First-principles data

[MACE-MPA-0 (machine-learned potential)] Cr₄CoNiB₄ [Pmmn, No. 59], 2 + 2 superlattice: shear modulus (Hill average) = 181.2 GPa, Young's modulus (Hill average) = 450.7 GPa, Poisson's ratio (Hill average) = 0.243, longitudinal speed of sound in a polycrystal = 8.708 km/s, transverse speed of sound in a polycrystal = 5.071 km/s, elastic Debye temperature = 814.6 K
[PET-OMat-S (machine-learned potential)] ordered In₀.₂₅Al₀.₅Ga₀.₂₅As₀.₂₅P₀.₂₅Sb₀.₅ [P1, No. 1], 1 + 1 superlattice: shear modulus (Hill average) = 30.88 GPa, Young's modulus (Hill average) = 77.93 GPa, highest zone-centre vibration of the computed cell = 388.1 cm⁻¹, Poisson's ratio (Hill average) = 0.262, Vickers hardness (empirical estimate) = 4.662 GPa, longitudinal speed of sound in a polycrystal = 4.621 km/s
[MACE-MPA-0 (machine-learned potential)] ordered RhSn₀.₅Si₀.₅S [P2₁, No. 4], 2 + 2 superlattice: shear modulus (Hill average) = 47.32 GPa, Young's modulus (Hill average) = 125.1 GPa, highest zone-centre vibration of the computed cell = 380.7 cm⁻¹, Poisson's ratio (Hill average) = 0.322, longitudinal speed of sound in a polycrystal = 5.241 km/s, transverse speed of sound in a polycrystal = 2.688 km/s
[PET-OMAD-S (machine-learned potential)] ScCu₂Ga₃ [P6/mmm, No. 191]: shear modulus (Hill average) = 53.50 GPa, Young's modulus (Hill average) = 135.9 GPa, elastic constant C11 = 160.4 GPa, elastic constant C12 = 63.11 GPa, elastic constant C13 = 55.09 GPa, elastic constant C33 = 225.8 GPa
[MACE-MPA-0 (machine-learned potential)] LiHg₂InSe₂S₂ [P4̄, No. 81], 2 + 2 superlattice: shear modulus (Hill average) = 15.13 GPa, Young's modulus (Hill average) = 39.85 GPa, Poisson's ratio (Hill average) = 0.317, longitudinal speed of sound in a polycrystal = 3.133 km/s, transverse speed of sound in a polycrystal = 1.621 km/s, elastic Debye temperature = 180.4 K
[MACE-MPA-0 (machine-learned potential)] Zr₂Ti₂Ag [Cmme, No. 67], 2 + 2 superlattice (remark: doubtful: it relaxed to a cell whose proportions differ from the given one's by over 8%): shear modulus (Hill average) = 30.27 GPa, Young's modulus (Hill average) = 82.50 GPa, Poisson's ratio (Hill average) = 0.363, longitudinal speed of sound in a polycrystal = 4.648 km/s, transverse speed of sound in a polycrystal = 2.157 km/s, elastic Debye temperature = 267.8 K
[r²SCAN] Sr2LiCuP2 [Pmm2], 1 + 1 superlattice: shear modulus (Hill average) = 39.60 GPa, Young's modulus (Hill average) = 96.22 GPa, Poisson's ratio (Hill average) = 0.215, longitudinal speed of sound in a polycrystal = 5.255 km/s, transverse speed of sound in a polycrystal = 3.167 km/s, elastic Debye temperature = 374.6 K
[MACE-MPA-0+D3(BJ) (machine-learned potential)] WZ indium phosphide: shear modulus (Hill average) = 27.95 GPa, Young's modulus (Hill average) = 73.79 GPa, elastic constant C11 = 109.0 GPa, elastic constant C12 = 59.96 GPa, elastic constant C13 = 39.41 GPa, elastic constant C33 = 119.7 GPa; vs measured: InP (F-43m): shear modulus = 34.3 GPa (isotropic average of measured elastic constants), Young's modulus = 89 GPa